Task: estimate the r2SCAN+U result for Nb4Co2Ca5O18 (Pc).
Answer: V/N 11.6 Å³ per atom

Task: estimate the r2SCAN+rVV10 result for CdPbI4 (C2/m).
Answer: V/N 39.3 Å³ per atom

Task: estimate the r2SCAN+U result for ThCoF6 (R-3).
Answer: V/N 16.0 Å³ per atom

Task: estimate the r2SCAN+U result for FeMgCuLaO6 (Pc).
Answer: V/N 11.1 Å³ per atom

Task: estimate the r2SCAN+rVV10 result for Ca5As3 (P63/mcm).
Answer: V/N 26.0 Å³ per atom

Task: estimate the DFT-r2SCAN result for CuNi4Y2As3 (P-4m2).
Answer: V/N 15.4 Å³ per atom

Q: What does DFT-r2SCAN give for Nb2PuBa3O9 (P-3m1)?
A: The V/N is 15.1 Å³ per atom.

Task: estimate the DFT-r2SCAN result for Na4Ru(NO2)6·H2O (C2/c).
Answer: V/N 11.7 Å³ per atom
Measurements on it find a volume of 11.95 Å³/atom (293 K, diffraction).

Q: What does r2SCAN+rVV10 give for C14H4N2O8Pb2 (C2/c)?
A: The V/N is 11.7 Å³ per atom.

Q: What does DFT-r2SCAN give for ZnAuCuNb (P4mm)?
A: The V/N is 15.0 Å³ per atom.

Q: What does DFT-r2SCAN give for Ba3Zn2Ge4 (C2/m)?
A: The V/N is 27.5 Å³ per atom.

Task: estimate the DFT-r2SCAN result for SnB12H12 (C2/c).
Answer: V/N 9.8 Å³ per atom